[DFT (PBEsol)] Pb4Hf3ZrO12 (space group I4mm): average volume per atom = 14.1 A^3/atom
[DFT (PBEsol)] W2MoCrN4 (space group Cm): average volume per atom = 9.6 A^3/atom
[PET-OMat-S (machine-learned potential)] InGa2AlP4 (space group Aem2): average volume per atom = 22.1 A^3/atom
[vdW-DF-C09] VOClBr (space group Imm2): average volume per atom = 18.8 A^3/atom
[rigid-ion Morse (force field)] ZrSnGeSiO8 (space group P-1): average volume per atom = 10.5 A^3/atom
[PET-MAD-S 1.6 (machine-learned potential)] Na4TlF4Br (space group C2/m): average volume per atom = 16.4 A^3/atom
[DFT (PBEsol)] rocksalt InN: average volume per atom = 12.5 A^3/atom [experiment: InN (P63mc): volume = 15.39 Å³/atom (diffraction)]
[MACE-MPA-0+D3(BJ) (machine-learned potential)] W3S4Se2 (space group Cm): average volume per atom = 18.4 A^3/atom
[DFT (PBEsol)] TaNbAsP (space group Imm2): average volume per atom = 16.3 A^3/atom
[DFT (r2SCAN)] Ru3Pt (space group Imm2): average volume per atom = 13.9 A^3/atom
[DFT (PBEsol)] K4SnSiO6 (space group P2_1/m): average volume per atom = 15.8 A^3/atom
[r2SCAN+D3(BJ)] As2O3 (space group Fdd2): average volume per atom = 16.8 A^3/atom [experiment: As2O3 (P21/c): volume = 15.41 Å³/atom (diffraction)]
[DFT (PBE)] CoAl6 (space group C2/m): average volume per atom = 15.1 A^3/atom
[DFT (PBEsol)] NaNbO3 (space group R3m): average volume per atom = 12.3 A^3/atom [experiment: NaNbO3 (Pbcm): volume = 11.89 Å³/atom (diffraction)]
[DFT (PBE)] Sn4Ge3C (space group P-43m): average volume per atom = 26.0 A^3/atom
[PET-OMAD-S (machine-learned potential)] CsPbBr2Cl (space group P4/mmm): average volume per atom = 38.8 A^3/atom